{"compound": "Mg₈ZnN₆", "space_group": "Fmmm", "method": "r2SCAN", "modulus of elasticity in shear [GPa]": 28, "Young's modulus (Y) [GPa]": 77}
{"compound": "BaAuO₂", "space_group": "C2/m", "method": "HSE06", "calculated direct gap E_g^dir [eV]": 3.08, "crystallographic density D_x [g/cm³]": 8.44, "energy relative to the most stable decomposition products [meV per atom]": 45}
{"compound": "Cu₂CdBr₄", "space_group": "I-42m", "method": "r2SCAN+rVV10", "E_f [eV/atom]": -0.6}
{"compound": "wolframite-type scandium orthotantalate", "method": "r2SCAN", "atomic volume [Å3/atom]": 12}
{"compound": "C6O2F4", "space_group": "P21/c", "method": "r2SCAN+rVV10", "E_f [eV/atom]": -0.8}
{"compound": "HfV₃O₉", "space_group": "Cc", "method": "HSE06", "remark": "the magnetic order is undecided", "largest atomic magnetic moment [Bohr magnetons]": 0.66, "magnetisation μ_0M [T]": 0.05, "lowest energy among non-FM spin configurations, referenced to FM [meV per magnetic atom]": 0.0}
{"compound": "Mg3MoN4", "space_group": "I-42m", "system": "(213) surface", "method": "r2SCAN", "remark": "may be polar", "E_surf [J/m^2]": 2.1}
{"compound": "MnP-type palladium monosilicide", "space_group": "Pnma", "method": "r2SCAN", "E_f [eV/atom]": -0.5, "experiment": "formation enthalpy = -57.7 kJ/mol (298 K)"}
{"compound": "SrNi₄O₈", "space_group": "R-3m", "system": "transition: Néel", "method": "HSE06 fit to orders", "HSE06 Weiss constant from a fit to ordered spin states [K]": -17}
{"compound": "In2BiSe", "space_group": "I41/amd", "system": "(103) surface", "method": "r2SCAN+rVV10", "E_surf [J/m^2]": 0.5}
{"compound": "LiPbCl₃", "space_group": "Cmcm", "method": "HSE06", "calculated bandgap [eV]": 4.7}
{"compound": "ZnInAsTe", "space_group": "R3m", "method": "GW (G0W0@HSE06)", "calculated bandgap [eV]": 1.3}
{"compound": "InSiAs", "space_group": "Imm2", "method": "r2SCAN+rVV10", "bulk modulus B [GPa]": 68}
{"compound": "CuAl2-type iron distannide", "system": "(1 1 2) face", "method": "r2SCAN", "work function φ [eV]": 4.2}
{"compound": "Be₂Ge₂As₃P", "space_group": "C2", "method": "HSE06", "calculated bandgap [eV]": 1.3}
{"compound": "KAlTe2", "space_group": "I4/mcm", "method": "diffusion Monte Carlo on cohesion (with LDA's fixed nodes, against r2SCAN+rVV10)", "DMC correction to the cohesive energy [eV/atom]": -0.06}
{"compound": "Na4SiO4", "space_group": "P-1", "method": "diffusion Monte Carlo on cohesion (with LDA's fixed nodes, against r2SCAN)", "DMC correction to the cohesive energy [eV/atom]": -0.01}
{"compound": "rutile GeO2", "space_group": "P42/mnm", "method": "HSE06", "calculated direct gap E_g^dir [eV]": 3.74, "calculated electronic band gap E_g with SOC included [eV]": 3.74, "experiment": "band gap = 4.68 eV (rutile, 10 K, optical absorption), band gap = 4.6 eV (rutile)"}
{"compound": "RbLiFe₂Si₄O₁₂", "space_group": "C2", "method": "r2SCAN+U", "atomic volume [Å3/atom]": 11}
{"compound": "Dy₄NiAl", "space_group": "F-43m", "system": "(1 0 0) face, nonmagnetic calculation", "method": "r2SCAN", "E_surf [J/m^2]": 1.3}
{"compound": "CoSn3", "space_group": "Cmce", "method": "r2SCAN+rVV10", "largest atomic magnetic moment [Bohr magnetons]": 0.88, "magnetisation μ_0M [T]": 0.00, "Fermi-level spin polarization magnitude [%]": 0.00, "lowest energy among non-FM spin configurations, referenced to FM [meV per magnetic atom]": -16}
{"compound": "V₈O", "space_group": "P4₂/mnm", "method": "r2SCAN", "calculated bandgap [eV]": 0.0}
{"compound": "TmCrB₄", "space_group": "Pbam", "method": "r2SCAN", "remark": "4f moments left out", "net magnetization [μ_B/atom]": 0.0}
{"compound": "Nb₃N₂", "space_group": "R-3c", "system": "(10-11) face", "method": "r2SCAN", "E_surf [J/m^2]": 2.5}